First-principles data

Compound  Symmetry  System  measured  Theory  Remark  Result
alpha-GeSe  Pnma  sheet, 1 layer  -  rVV10  -  mean electron effective mass 0.20 m_e
Mg2ZnO3  P-3m1  neutral Zn vacancy, under +3% of biaxial strain in the (0001) plane ({111} on the underlying cubic axes), 24-atom cell, from the pure elements  -  DFT-LDA  doubtful: it includes the strain energy of another functional's geometry  formation energy 5.62 eV
ordered GeS0.5Se0.5  P21/m, no. 11  -  GeS0.5Se0.5 (alloy, Pnma): smallest direct gap 1.38 eV (polarised absorption and photoreflectance)  DFT-LDA  -  calculated smallest direct gap 1.093 eV
V2Ti3Si3  P63/mcm, no. 193  -  -  MS2  -  density of states within about 0.4 eV of the Fermi level 0.627 states/eV per atom
W2Se3Te  C2/m  -  -  r2SCAN+D3(BJ)  doubtful  mean electron effective mass 0.55 m_e
NbTi3CN3  R3m, no. 160  Bi atom occupying a Ti lattice site (BiTi) (site 1 of 3), 1 out of 12  -  GGA-PBEsol  -  density of states within about 0.4 eV of the Fermi level 0.392 states/eV per atom
AlIn6As4Sb3  Imm2, no. 44  -  -  DFT-LDA  -  formation energy -0.15 eV/atom
BiSbTe3  R3m, no. 160  sheet, 2-layer stack  -  PBE0@PBE  doubtful  ionization energy 5.08 eV